Al2Mg in No. 164, on the lattice of CdAl2 / r2SCAN meta-GGA (remark: without LO-TO splitting) / highest Γ-point phonon frequency 265 cm-1
Al2Ga3InSb6 in No. 8, -0.8% uniaxial strain along [010] / GGA-PBEsol / longest center-to-vertex distance in the Sb coordination polyhedron 2.789 Å / average Poisson strain 0.201 %
GeWO5 in Pmma, +1.5% uniaxial strain along [100], other dimensions held / GGA-PBE / E_strain 2.513 meV atom⁻¹ / uniaxial stress (tension positive) 5.231 GPa
zircon-type VLuO4 / PET-OMAD-S (machine-learned potential) / V/N 12.9 Å³ per atom; vs observed: volume 12.80 Å³/atom (298 K, diffraction)